## Ge3 Sc5 (P63/mcm, hexagonal)
optB88-vdW results
computed Eg: 0.00 eV

## Ge3 Si2 Sn1 (Imm2, orthorhombic), -2% uniaxial strain parallel to [010]
HSE06@PBE results
computed Eg: 0.84 eV

## rhodplumsite (Rh3Pb2S2), biaxial ε∥ = +1%, (0001) plane
DFT-LDA results
computed Eg: 0.00 eV

## B1 P2 Sb1 (P3m1, trigonal)
hybrid DFT (HSE06) results
computed Eg: 0.00 eV

## Bi2 P2 Te3 (R-3m, rhombohedral)
DFT (r2SCAN) results
computed Eg: 0.00 eV

## Ag1 Zr1 (P4/nmm, tetragonal), using the TiAg cell parameters
r2SCAN+SOC results
computed Eg: 0.00 eV

## CdZnSSe (Pmm2)
DFT (r2SCAN) results
computed Eg: 1.46 eV
measured: Cd0.5Zn0.5S0.5Se0.5 (wurtzite, P63mc): band gap = 2.45 eV (film, 300 K, optical transmission)

## ordered Ga0.5Al0.5N (R3m, rhombohedral), biaxial ε∥ = +3%, (0001) plane
HSE06@PBE results
computed Eg: 3.35 eV

## Cl3 I3 Na2 Pb2 (P-4m2, tetragonal), P = 2 GPa
DFT (r2SCAN) results
computed Eg: 1.83 eV

## S2 W1 (P63/mmc, hexagonal), +2% uniaxial strain parallel to [11-20]
r2SCAN+D3(BJ) results
computed Eg: 1.09 eV
measured: unstrained S2 W1 (P63/mmc): band gap = 1.32 eV (indirect, bulk)

## ordered Zr0.5Ti0.5Si2 (P2/c, monoclinic)
AM05 results
computed Eg: 0.00 eV

## Al4 As2 P1 Sb1 (P-42m, tetragonal)
HSE06@PBE results
computed Eg: 1.24 eV

## ordered In0.125Al0.875N (P3m1, trigonal)
HSE06@PBE results
computed Eg: 2.60 eV

## HfO2 (Pca21)
PBEsol+U results
computed Eg: 4.19 eV
measured: HfO2 (phase not stated): band gap = 5.8 eV (approximate)

## Cd1 Hg1 Mg1 Se3 (P3m1, trigonal), biaxial ε∥ = +1.6%, (11-20) plane
PBEsol+D3(BJ) results
computed Eg: 0.29 eV

## Ge1 Hf1 O4 (P-4m2, tetragonal)
GW (G0W0 from PBE) results
computed Eg: 2.11 eV

## Cd1 S3 Se1 Zn3 (Cm, monoclinic), +1.6% (001) biaxial strain, out-of-plane dimension fixed
DFT (PBE) results
computed Eg: 1.35 eV

## La1 O4 Ta1 (I-4m2, tetragonal), -0.5% uniaxial strain parallel to [110]
HSE06@PBE results
computed Eg: 4.19 eV

## B3 ZnO, biaxial ε∥ = -1%, (111) plane
LDA+U results
computed Eg: 1.50 eV
measured: unstrained ZnO (zinc blende, F-43m): band gap = 3.27 eV

## wurtzite ZnTe (P63mc, hexagonal), -1% uniaxial strain parallel to [0001]
HSE06@PBE results
computed Eg: 2.30 eV
measured: ZnTe (P63mc): band gap = 2.3 eV (nanostructure, micro-photoluminescence of single nanowires at room temperature)

## O3 Sn1 Zn1 (C2/m, monoclinic)
DFT (PBE) results
computed Eg: 0.69 eV
measured: O3 Sn1 Zn1 (phase not stated): band gap = 3.5 eV (1e+20 carriers per cm³)

## F4 K2 O1 Se1 (Cmcm, orthorhombic)
PBE0@PBE results
computed Eg: 7.59 eV

## Ga3 N1 P1 Sb1 (Cm, monoclinic)
DFT-LDA results
computed Eg: 0.00 eV

## Hf3 N4 Nb1 (Cmmm, orthorhombic)
optB88-vdW results
computed Eg: 0.00 eV

## C (Fd-3m)
hybrid DFT (HSE06) results
computed Eg: 5.33 eV
measured: band gap = 5.5 eV (diamond)

## Ba2 La1 O6 Ta1 (C2/m, monoclinic), biaxial ε∥ = +2%, (001) plane
HSE06@PBE results
computed Eg: 5.34 eV

## ordered Cd0.5Zn0.5Cl2, nanosheet
DFT (PBE) results
computed Eg: 4.02 eV

## LaSbO3 (P21/m), on the lattice of LaAsO3
DFT-LDA results
computed Eg: 1.27 eV

## Ag2 Al1 Sc1 (Fm-3m, cubic)
WC results
computed Eg: 0.00 eV

## Al2AsSb (R3m)
hybrid DFT (HSE06) results
computed Eg: 1.20 eV

## Au1 Na1 Se1 (P63/mmc, hexagonal)
PBE+SOC results
computed Eg: 0.00 eV

## Ge1 N4 Si2 (Pm, monoclinic), +1.6% uniaxial strain parallel to [001]
HSE06@PBE results
computed Eg: 5.16 eV